In3NbS2 in P-6m2; r²SCAN; energy width of the hyperbolic regime: 0.00 eV; C* value in CIELAB colour space: 3; CIELAB lightness: 82; CIELAB a*: 2; colour coordinate b*: 2; plasma energy (minimum over polarisation directions): 1.57 eV
Y2Ge2O7 in Cmc21, #36, no spin; r²SCAN; calculated density: 5.78 g/cm3; atomization energy per atom: 5.99 eV per atom
A15 Ta3Sb, compare: elements; GGA-PBEsol; V0 (PBEsol): 17.98 Å^3/atom; PBEsol formation energy: -0.153 eV per atom [observed: volume 18.24 Å³/atom (diffraction)]
LiPd3Al6 in P-3m1, species: O2; r²SCAN; energy released on O2 uptake: 11.23 eV per molecule; relative mass taken up as O2 in the first step: 6.6 %
RbBaAs in P63/mmc; HSE; calculated Eg^dir: 1.37 eV
Lu2CN2Cl4 in C2/m, #12; r2SCAN+D4; ε(0): 6.1
Sn3CuAs4 in P-43m, #215; r²SCAN; Allen-Dynes logarithmic average frequency ωln calculated with the r2SCAN functional: 9.0 meV; clean-limit London penetration depth (r2SCAN): 71 nm; ξ_clean (r²SCAN): 249 nm; Fermi-surface variation of the superconducting energy gap Δ calculated with r2SCAN: 40 %; twice the first moment of the Eliashberg function α²F(ω) in r2SCAN: 129 meV²
CsAcSe2 in R-3m; r2SCAN+rVV10; calculated density: 5.63 g/cm3; signed distance to the hull of all other phases (positive above): -100 meV/atom; atomization energy per atom: 4.61 eV per atom
Nb2Cs3Br9 in P63/mmc, #194; HSE; calculated band gap: 1.17 eV
RhTeBr in C2/m; r2SCAN+rVV10; electron effective mass m*: 0.45 m0
CsSbCO3F2 in P1, #1; at 0 K, r2SCAN; largest component of the clamped Pockels tensor: 15.12 pm/V; maximum clamped electro-optic figure of merit n³r: 71.6 pm/V; maximum clamped n³r/ε (ε along the applied field): 6.57 pm/V
RbH in Pm-3m, #221; HSE; ΔHf: -0.12 eV per atom [observed: RbH (Fm-3m): formation enthalpy -52.3 kJ/mol (single crystal, 298 K)]
BiAcO2Se in Cm, #8; r2SCANh; calculated band gap: 2.73 eV
NbO2Cl2 in P-1, #2; r2SCAN+D4; ΔHf: -2.04 eV per atom
HgIn2Se2 in P-6m2; r²SCAN; calculated band gap: 1.12 eV
LaRhP in P-6m2; GGA-PBEsol; average volume per atom: 20.1 Å^3/atom
K3VO4 in P213; r²SCAN; average volume per atom: 17.7 Å^3/atom [observed: K3VO4 (I-42m): volume 17.82 Å³/atom (diffraction)]
Ca3Li2Ge2Te6 in R-3m, #166; r²SCAN; high-frequency dielectric constant: 9.37
InCoO3 in R3c, #161, no spin; r2SCAN+U; average volume per atom: 10.2 Å^3/atom
ZnRe in P-6m2, #187; anisotropic Eliashberg theory in PBEsol; superconducting transition temperature from anisotropic Eliashberg theory: 4.6 K
Rh2CaGe2 in I4/mmm, #139; PBEsol with the coupling to phonons; γ: 4.12 mJ/(mol K²)
AgNO3·H2O in C2; r2SCAN+D4; effective hole mass mh* along the direction of smallest mass: 1.12 m0; energy separation between the highest and second-highest valence bands at the VBM k-point: 0.06 eV; hole effective mass averaged in the layer plane: 1.71 m0
CaLa3Si8 in P-4m2; r2SCAN+rVV10; ΔHf: -0.65 eV per atom
IrMg2Lu2 in I4/mmm, #139; r2SCAN+rVV10 (remark: the magnetic order is undecided); net spin moment: 0.06 μB per atom
ThBe2B2O7 in Pnma, #62; r²SCAN; net spin moment: 0.00 μB per atom
graphane (CH) in P-3m1, #164; HISS; HISS-predicted energy gap: 5.06 eV; calculated Eg^dir − Eg (HISS): 0.00 eV
FeAsF6 in R3, #146; r2SCAN+U; maximum local magnetic moment: 4.03 μ_B; saturation magnetization: 0.00 T; energetic preference for ferromagnetism over the lowest-lying alternative ordering: -15.2 meV per magnetic atom
Ag2Sc in I4/mmm, #139; linear response in r2SCAN; electron-phonon coupling constant λ (r2SCAN): 0.15
ScCuSe2 in C2/m, #12; r²SCAN; ΔHf: -1.29 eV per atom
CuZnTeI in R3m; GGA-PBE; ΔHf: -0.30 eV per atom
W7ReAlSi3 in C2; r²SCAN; R(58.4 nm) from TDDFT: 50.6 %; R(30.4 nm) from TDDFT: 0.35 %; absorption length at 58.4 nm (TDDFT): 7.0 nm; absorption length at 30.4 nm (TDDFT): 21.5 nm
InRb2SbO3 in R3m, #160; r2SCAN with spin-orbit coupling; bandgap computed using r2SCAN with SOC: 1.40 eV